Calculated properties

RuPd$_2$NiGe$_2$ in P$\bar{4}$m2; HISS; N(E) within ~0.2 eV of E$_F$ 0.437 states/eV per atom
YSc$_5$AlN$_7$ in R3m, ε_[1$\bar{1}$00] = -1%, uniaxial; r2SCANh; mean atomic volume 11.3 Å^3/atom
Rh$_2$PdAl$_3$ in P4/mmm; r2SCAN; mass per unit volume 8.020 g cm⁻³; average nearest-neighbor distance 2.592 Å; a 2.942 Å; lattice constant c 9.403 Å; mean bond length between the Pd site and its 8 nearest neighbours 2.651 Å
Ba2Mg3In in R-3m; HSE06; bulk modulus K 25 GPa
LaGaOTe$_2$ in Pca2$_1$; r2SCAN; electron band mass 0.67 m_e
SiSSe in C2/m, under 1 GPa; HSE06+D3; computed min. direct gap 3.674 eV
SnSSe in I2$_1$2$_1$2$_1$; PBEsol (remark: without LO-TO splitting); highest phonon wavenumber at q = 0 (without LO–TO splitting) 327 1/cm
Mg$_3$HgS$_3$Te in Pmm2; rSCAN; computed min. direct gap 1.298 eV
RbBa2SbO in P4/mmm; MS1; electron band mass 0.18 m_e
CsRb2As in Fm-3m; PBEsol; formation energy from the elements -0.27 eV per atom
WO$_3$ in Pbcm, ε_[100] = -0.75%, uniaxial; PET-OMat-S (machine-learned potential) (remark: doubtful); mean atomic volume 14.2 Å^3/atom [measured: unstrained WO3 (P21/c): volume 13.24 Å³/atom (diffraction)]
MgAuPdZn in F$\bar{4}$3m; PBEsol; elastic constant C$_{44}$ 68.77 GPa; ħω_p (directional average) 8.267 eV; directionally averaged resistivity–mean free path product 8.209 10⁻¹⁶ Ω m²; Poisson's ratio (Voigt–Reuss–Hill average) 0.414
tetragonal LaScCu2O2Te2 in P4mm; r2SCAN (remark: doubtful: the cell is unstable against strain in DFT); elastic constant C$_{11}$ 155.2 GPa; elastic constant C$_{12}$ 43.27 GPa; elastic constant C$_{13}$ 52.23 GPa; elastic constant C$_{33}$ 104.8 GPa; elastic constant C$_{44}$ -32.79 GPa
MoNi in P4/nmm; r2SCAN+rVV10; formation energy from the elements 0.12 eV per atom
PtS$_2$ in Fd$\bar{3}$m; r2SCAN; Poisson's ratio (Voigt–Reuss–Hill average) 0.283; longitudinal acoustic velocity (polycrystalline average) 3.820 km/s; transverse elastic wave velocity in the polycrystal 2.102 km/s; Debye temperature Θ$_D$ from the average sound velocity 253.5 K
Sc$_2$InYN$_4$ in R3m; evGW0@r2SCAN; computed min. direct gap 2.559 eV
BiInSb$_2$S$_6$ in Cm; r2SCAN+D3(BJ); d$_{avg}$ (S site to first-shell neighbours) 2.773 Å
Co3PtSi8 in Pm-3m; PBEsol; bulk modulus K 180 GPa
CaNi2Cd in R-3m, on the lattice of BaNi2Cd; MACE-MPA-0 (machine-learned potential) (remark: without LO-TO splitting); highest phonon wavenumber at q = 0 (without LO–TO splitting) 199 1/cm
Mo$_4$S$_3$SeTe$_4$ in P3m1, +0.8% (0001) biaxial strain; r2SCAN+rVV10 (remark: without LO-TO splitting); highest phonon wavenumber at q = 0 (without LO–TO splitting) 427 1/cm
ordered AlP$_{0.75}$Sb$_{0.25}$ in Amm2, +2% uniaxial deformation along [100], cell otherwise fixed; AM05; computed min. direct gap 0.632 eV
γ-Si3N4 in Fd-3m, +1.6% uniaxial strain along [001]; PBEsol; strain energy E$_s$ 2.798 meV atom⁻¹; uniaxial stress σ (positive in tension) 6.817 GPa
Mg2Zn2S3Te in Amm2; MS-PBEl; formation energy from the elements -0.94 eV per atom
TaFePtPd in I$\bar{4}$m2; LDA; net magnetic moment μ 0.40 μB/atom